Crystal & Symmetry & Case & Functional & Remark & Result & measured \\
\hline
TiGa & Pm-3m & - & DFT (PBEsol) & - & mass per unit volume 6.372 g/cm^3; mean nearest-neighbor separation 2.710 Å; a-axis lattice constant 3.129 Å; mean Ga-site bond distance (CN = 8) 2.710 Å & - \\
L12 InPt₃ & Pm3̄m & - & DFT (PBEsol) & - & V/N 15.9 A^3/atom & volume 15.86 Å³/atom (diffraction) \\
half-Heusler SnNiZr & F4̄3m & - & DFT (PBEsol) & - & highest zone-center phonon frequency of the computed cell 233.1 cm⁻¹; VRH Poisson's ratio 0.253; longitudinal sound velocity vl (polycrystalline) 5.498 km s⁻¹; transverse elastic wave velocity in the polycrystal 3.162 km s⁻¹; Debye temperature ΘD from the average sound velocity 394.3 K & Poisson's ratio 0.249 (half-Heusler, polycrystal, RUS), Debye temperature 398 K (from elastic constants, speeds of sound) \\
V & Im-3m & at 4 GPa & DFT (PBEsol) & doubtful & electron-phonon interaction constant lambda 1.685; electronic MFP λe (T = 300 K) 1.582 nm & V (Im-3m) at ambient pressure: electron–phonon coupling constant 0.6 (empirical, from tunnelling or Tc measurements) \\